{"formula": "MnGe3SSe3", "sg": "Pm, #6", "xc": "rev-vdW-DF2", "magnetization M [μ_B/atom]": 0.62}
{"formula": "TiAgPt2", "sg": "P4/mmm, #123", "xc": "LAK", "magnetization M [μ_B/atom]": 0.25}
{"formula": "TiCo2Al", "sg": "P4/mmm", "xc": "RPBE", "magnetization M [μ_B/atom]": 0.25, "measured": "TiCo2Al (L2_1, Fm-3m): saturation moment per atom = 0.177 μB"}
{"formula": "Mn3AlB", "sg": "Pm-3m, #221", "case": "at 10 GPa", "xc": "r²SCAN", "magnetization M [μ_B/atom]": 1.71}
{"formula": "Mn3ZnSSe3", "sg": "Pm, #6", "xc": "AM05", "magnetization M [μ_B/atom]": 1.87}
{"formula": "Ni3Au3InSn", "sg": "Pmm2, #25", "xc": "LAK", "magnetization M [μ_B/atom]": 0.20}
{"formula": "manganotapiolite (manganese tantalate)", "case": "at the lattice parameters of MgTa2O6", "xc": "GGA-PBEsol", "magnetization M [μ_B/atom]": 0.56}
{"formula": "CdCoO2", "sg": "R-3m, #166", "xc": "r²SCAN", "magnetization M [μ_B/atom]": 0.75}
{"formula": "CaCu5-type lanthanum pentanickel", "xc": "DFT-LDA", "magnetization M [μ_B/atom]": 0.20}
{"formula": "MnCo7", "sg": "P4/mmm, #123", "case": "+2.4% biaxial strain parallel to (001)", "xc": "GGA-PBEsol", "magnetization M [μ_B/atom]": 1.41}
{"formula": "Fe2PtNi", "sg": "Pmm2, #25", "xc": "GGA-PBEsol", "magnetization M [μ_B/atom]": 1.55}
{"formula": "SrFe2P4O14", "sg": "P-1", "case": "spins alternating (001) planes", "xc": "GGA-PBE", "magnetization M [μ_B/atom]": 0.00}
{"formula": "FeAg3", "sg": "Pm-3m, #221", "case": "at the lattice parameters of AlAg3", "xc": "DFT-LDA", "magnetization M [μ_B/atom]": 0.73}
{"formula": "Ca2NiOsO6", "sg": "P21/c", "xc": "r²SCAN", "magnetization M [μ_B/atom]": 0.00, "measured": "saturation moment per atom = 0.048 μB (powder, 5 K, SQUID hysteresis loop to 5 T)"}
{"formula": "VNbO4", "sg": "Cmmm, #65", "case": "uniaxial [100] strain of +1.2%", "xc": "GGA-PBEsol", "magnetization M [μ_B/atom]": 0.30}
{"formula": "NiFe", "sg": "C2/m, #12", "case": "-1.5% biaxial strain parallel to (100)", "xc": "GGA-PBE", "magnetization M [μ_B/atom]": 1.63, "measured": "unstrained Fe0.5Ni0.5 (alloy, Fm-3m): saturation moment per atom = 1.65 μB (magnetisation)"}
{"formula": "CuNiVF6", "sg": "P42nm, #102", "xc": "PBE+U", "magnetization M [μ_B/atom]": 0.44}
{"formula": "Cr2GeO4F2", "sg": "Pnma, #62", "case": "at the lattice parameters of V2GeO4F2", "xc": "r2SCAN+rVV10", "magnetization M [μ_B/atom]": 0.67}
{"formula": "VWSb2", "sg": "P-3m1, #164", "xc": "r²SCAN", "magnetization M [μ_B/atom]": 0.51}
{"formula": "HfCrN2", "sg": "P-6m2, #187", "case": "at the lattice parameters of HfTiN2", "xc": "DFT-LDA", "magnetization M [μ_B/atom]": 0.47}
{"formula": "Rh2Cu", "sg": "I4/mcm, #140", "case": "+1.5% (100) biaxial strain, out-of-plane dimension fixed", "xc": "DFT-LDA", "magnetization M [μ_B/atom]": 0.49}
{"formula": "Co3Te4", "sg": "Fd-3m", "case": "+3% biaxial strain in the (001) plane", "xc": "r²SCAN", "magnetization M [μ_B/atom]": 0.17}
{"formula": "TiBiFe2O6", "sg": "R3, #146", "case": "+3% biaxial strain parallel to (0001)", "xc": "r²SCAN", "magnetization M [μ_B/atom]": 0.03}
{"formula": "RuCo5", "sg": "P2/m", "case": "+1% uniaxial strain along [010]", "xc": "revPBE", "magnetization M [μ_B/atom]": 1.44}